Calculated properties

formula; symmetry; method; result; observed
hexagonal KAuTe; P6₃/mmc, hexagonal; optB86b-vdW; mean atomic volume 30.7 Å^3/atom; volume = 30.36 Å³/atom (diffraction)
monoclinic ZrSeF₂; P2/m, monoclinic; r²SCAN+rVV10; net spin moment 0.00 Bohr magnetons per atom; -